Calculated properties

We ran r²SCAN+SOC on LaIn₂ (Fd-3m) and found that its theoretical electronic band gap is 0.00 eV. We ran OFR2 on Ba2TiGeO6 (Fm-3m) and found that its CBM effective mass is 0.47 m_0. When TaHfMo₂P₄ (Amm2) (on the lattice of TaNbMo2P4) is calculated with DFT-r2SCAN, the mean NN distance is 2.461 angstrom and the ⟨d_NN⟩ (Hf site, 6-fold coordination) is 2.550 angstrom. When Sr₄Sb₂O (I4mm) is calculated with DFT-PBEsol, the incompressibility is 42 GPa. When Ca₃Ag₂Si (P4/mmm) is calculated with MACE-MPA-0 (machine-learned potential), the frequency of the lowest Γ-point optical mode (negative values denote imaginary frequencies) is 59.50 cm⁻¹. When CsCu₃SSe (P3m1) is calculated with DFT-HSE06, the cell volume per atom is 30.2 Å^3/atom. When V₂MoCu (P4/nmm) is calculated with DFT-PBEsol, the cell volume per atom is 13.2 Å^3/atom. When Au3In (Pmmn) is measured, the volume is 17.98 Å³/atom (diffraction). We ran DFT (LDA) on Au3In (P4/mmm) and found that its cell volume per atom is 17.8 Å^3/atom. We ran DFT (LDA) on SrMg₅P₄ (P-3m1) and found that its cell volume per atom is 20.3 Å^3/atom. We ran DFT-PBEsol on Ba2InSn3 (Cm) and found that its ⟨d_NN⟩ (Sn site, 4-fold coordination) is 3.089 angstrom. When MgSc₂Zr (P4/mmm) is calculated with DFT (LDA), the cell volume per atom is 21.9 Å^3/atom. We ran DFT-HSE06 on WMo₃N₄ (P-3m1) and found that its c33 is 849.4 GPa, its c44 is 257.9 GPa, its Poisson's ratio (Voigt–Reuss–Hill average) is 0.245, its longitudinal wave speed c_L in a polycrystal is 8.132 km s⁻¹, its v_t (polycrystal) is 4.727 km s⁻¹ and its elastic-constant Debye temperature T_D is 729.5 K.